Simulation summary

VW in Imma | r2SCAN meta-GGA | average volume per atom: 14.5 Å^3/atom
AgIn$_2$Te$_3$I in P1 | r2SCAN+rVV10 | average volume per atom: 35.5 Å^3/atom
Cs$_2$Ti$_3$O$_7$ in C2/c | r2SCAN+rVV10 | total magnetic moment per atom: 0.00 μ_B/atom
Sm$_4$PdO$_7$ in C2/m | r2SCAN meta-GGA (remark: 4f moments left out) | total magnetic moment per atom: 0.00 μ_B/atom
K$_2$In$_2$Al$_3$F$_{13}$ in C2/m | r2SCAN+rVV10 | total magnetic moment per atom: 0.00 μ_B/atom
Sr$_2$GaO$_3$Cl in P4/nmm | r2SCAN meta-GGA | mass per unit volume: 4.98 g/cm³ | decomposition energy ΔE$_d$ (compound minus competing phases): -5 meV/atom | cohesive energy (E$_{coh}$): 5.06 eV/atom
lithium monosilicide (LiSi) in P4/mmm | DFT (PBEsol) | electrical resistivity of a square nanowire 8 nm wide at room temperature: 9.0 μΩ-cm
K$_2$AgVSe$_4$ in Fddd | r2SCAN, of the electrons alone, at long wavelengths | birefringence: 0.337 | n: 2.343
Ag$_7$Sn in P$\bar{6}$m2 | r2SCAN meta-GGA | fully quasi-harmonic mean linear thermal expansivity at room temperature computed with r2SCAN: 26.8 10⁻⁶/K | proportion of the positive part of the thermal expansion coefficient α at room temperature cancelled by phonons with Grüneisen parameter γ < 0, from the r2SCAN functional: 0.0 % | tensile modulus × squared mean CLTE (300 K, r2SCAN): 36.0 J/(m³ K²)
NaIO$_2$F$_2$ in Cmcm | r2SCAN meta-GGA | ΔE$_f$: -1.51 eV/atom; vs lab value: formation enthalpy -848.7 kJ/mol (298 K, solution calorimetry)
Rb$_2$Au$_2$Cl$_5$ in P$\bar{1}$ | r2SCAN, from the Fermi surface | mean intraband plasma frequency: 2.11 eV
Ca4Ga3Te in Cmcm | r2SCAN meta-GGA | total magnetic moment per atom: 0.00 μ_B/atom
BaTiS3 in P63mc | HSE06 hybrid DFT | computed E$_g$^dir: 0.73 eV; vs lab value: BaTiS3 (quasi-1D hexagonal, P63cm): band gap 0.28 eV (optical absorption)
hexagonal mercuric oxide | r2SCAN, of the electrons alone | birefringence: 0.257 | n: 2.391; vs lab value: HgO (montroydite, Pnma): size of the birefringence 0.28 (at 671 nm, greatest minus least index, Li light); HgO (phase not stated): refractive index 2.37 (at 589 nm, lower of two listed values)
Th$_3$InC in Pm$\bar{3}$m, wavelength: 450, thickness: 10 | PBEsol, for the best-conducting or the mean polarisation | energy of the first plasmon for the polarisation of highest conductivity or averaged over polarisations: 8.53 eV
CsK2Sb in Fm-3m | Pollmann-Büttner model on r2SCAN+rVV10, with the ions' screening | direct excitonic binding energy corrected for screening by lattice polarization: 0.0201 eV | phonon-screened direct exciton radius: 28.8 Å